Calculated properties

PET-MAD-S 1.6 (machine-learned potential) predicts that tetragonal CsBr₂Cl [P4/mmm] has an elastic constant C11 of 15.85 GPa, an elastic constant C12 of 8.46 GPa, an elastic constant C13 of 1.87 GPa, an elastic constant C33 of 46.40 GPa and an elastic constant C44 of -1.06 GPa.

DFT-LDA predicts that a sheet of TiSnTaS6 has a density of states within about 0.2 eV of the Fermi level of 0.203 states/eV per atom.

SevenNet-l3i5 (machine-learned potential) predicts that cubic CaAsO₃ [Fm3̄m] has a lowest optical phonon at the zone centre (negative if imaginary) of -222.3 cm⁻¹.

DFT (r2SCAN) gives cubic K2SnBr6 [Fm-3m] (+1.6% biaxial strain in the (001) plane) an electron effective mass of 0.35 m_e.

DFT (r2SCAN) gives tetragonal BaCaNb₂O₆ [P4/mmm] (uniaxial [100] strain of +2.25%, laterally clamped) a density of states within about 0.2 eV of the Fermi level of 0.257 states/eV per atom, an energy relative to the unstrained cell of 6.404 meV/atom and a uniaxial stress, positive in tension of 6.837 GPa.

DFT (PBEsol) predicts that a sheet of W3MoS8 (+1% uniaxial strain in its plane, at right angles to a shortest lattice vector) has an energy relative to the unstrained cell of 1.148 meV/atom and a uniaxial stress, positive in tension of 1.402 N/m.

DFT (PBEsol) predicts that Sr2RuSnO6 [I4/m] (at 2.5 GPa) has a lattice constant a of 5.549 Å, a lattice constant c of 8.077 Å, a density of 6.558 g/cm³ and a mean distance to the nearest neighbour of 2.096 Å.

hybrid DFT (HSE06) gives hexagonal CO₂ [P6₂22] (pressurized to 3 GPa) a calculated smallest direct gap of 8.749 eV.

rev-vdW-DF2 gives monoclinic WPtSe₂Te₂ [P2/m] a density of 9.041 g/cm³, a mean distance to the nearest neighbour of 2.613 Å, a lattice constant a of 5.874 Å, a lattice constant b of 3.567 Å, a lattice constant c of 6.945 Å and a β of the conventional cell of 90.68 °.

DFT (PBEsol) predicts that monoclinic MnWO₄ [P2/c] (collinear AFM, moments changing sign from one (100) plane to the next) has a volume of 11.1 Å³/atom. In experiments on MnWO4 (P2/c), the volume is 11.58 Å³/atom (diffraction).

DFT (PBEsol) gives rhombohedral GeSb₂Te₄ [R3m] (remark: doubtful: it includes the strain energy of another functional's geometry) an energy relative to the R-3m structure of -93.87 meV/atom.

DFT (PBEsol) gives InAlN2 [P3m1] (on the lattice of InGaN2) a lowest optical phonon at the zone centre (negative if imaginary) of 69.62 cm⁻¹.

PBE+D3(BJ) gives hexagonal CdHgBiF [P6̄m2] a density of 7.713 g/cm³, a mean distance to the nearest neighbour of 2.783 Å, a lattice constant a of 4.820 Å, a lattice constant c of 5.788 Å and a mean distance from the Bi site to its 5 nearest neighbours of 2.827 Å.

DFT (PBEsol) predicts that ZrTeS5 [Amm2] has a density of states within about 0.2 eV of the Fermi level of 0.413 states/eV per atom.

PBE+SOC gives SnSi7 [Cm] a calculated smallest direct gap of 0.532 eV.

DFT (PBE) gives hexagonal CsTiBr₃ [P6₃/mmc] (uniaxial [11̄00] strain of +3%, laterally clamped) a mean distance to the nearest neighbour of 2.922 Å, a shortest distance from Cs to its first shell of neighbours of 3.864 Å and a longest distance from Cs to its first shell of neighbours of 4.102 Å.

SevenNet-0 (machine-learned potential) predicts that orthorhombic Ge₄S₂SeTe [Pmmm] has a volume of 22.9 Å³/atom.

DFT (PBEsol) gives trigonal InGaAl₂Sb₄ [P3m1] ((0001) plane strained biaxially by -3%, remaining dimensions unchanged) a lowest optical phonon at the zone centre (negative if imaginary) of 20.87 cm⁻¹.

HSE06@PBE predicts that Y2O2Te [I4/mmm] (+2% biaxial strain in the (001) plane, other dimensions held) has a calculated smallest direct gap of 2.984 eV.

DFT-LDA gives Ba6ZrSnO2 [P4/mmm] (+2% uniaxial strain along [001]) a density of states within about 0.2 eV of the Fermi level of 1.161 states/eV per atom, an energy relative to the unstrained cell of 1.680 meV/atom and a uniaxial stress, positive in tension of 0.986 GPa.

HSE06@PBE predicts that tetragonal NaAgB₂Se₄ [I422] has a calculated smallest direct gap of 1.996 eV.

PET-MAD-S 1.6 (machine-learned potential) predicts that rhombohedral WRe₃S₄Te₄ [R3m] has a bulk modulus of 74 GPa.

DFT (PBEsol) gives hexagonal CrSi₂ [P6₄22] a volume of 11.6 Å³/atom. Experiment gives it a volume of 12.02 Å³/atom (diffraction).

DFT (PBE) predicts that orthorhombic MgCd₂HgSe₄ [Pmm2] (-1.5% uniaxial deformation along [010]) has an energy relative to the unstrained cell of 0.954 meV/atom and a uniaxial stress, positive in tension of -0.645 GPa.

hybrid DFT (HSE06) gives CuAu-ordered GaP₀.₅As₀.₅ a calculated smallest direct gap of 1.702 eV. Measurements on GaP0.5As0.5 (alloy, F-43m) find a smallest direct gap of 2.04 eV (polycrystal, 1e+17 carriers per cm³, 300 K, electroreflectance).

SevenNet-l3i5+D3(BJ) (machine-learned potential) gives rhombohedral SbInSe₂Te [R3m] a volume of 26.7 Å³/atom.

PET-OMat-S (machine-learned potential) predicts that tetragonal YCd₄SbO₄ [P4/mmm] has a shear modulus (Hill average) of 27.63 GPa, a Young's modulus (Hill average) of 73.88 GPa, an elastic constant C11 of 117.7 GPa, an elastic constant C12 of 78.96 GPa, an elastic constant C13 of 49.04 GPa and an elastic constant C33 of 100.6 GPa.

PET-MAD-S 1.6 (machine-learned potential) predicts that orthorhombic Ti₂W₃ [Fmmm] ((010)-plane biaxial strain: -2.25%) has a volume of 15.7 Å³/atom.

DFT (PBE) predicts that rhombohedral PbHgTe₂ [R3̄m] (pressurized to 4 GPa) has a volume of 29.6 Å³/atom.

SevenNet-0 (machine-learned potential) predicts that monoclinic SnSi₅C₆ [C2] has a lowest optical phonon at the zone centre (negative if imaginary) of 178.8 cm⁻¹.

DFT (PBEsol) predicts that monoclinic ordered Ge₀.₁₈₇₅Si₀.₈₁₂₅ [Pm] has a calculated band gap of 0.46 eV.

rigid-ion Morse (force field) gives Mg2SiO4 [Fd-3m] (+1.8% shear strain between [001] and [110]) an energy relative to the unstrained cell of 1.051 meV/atom and a shear stress of 1.931 GPa.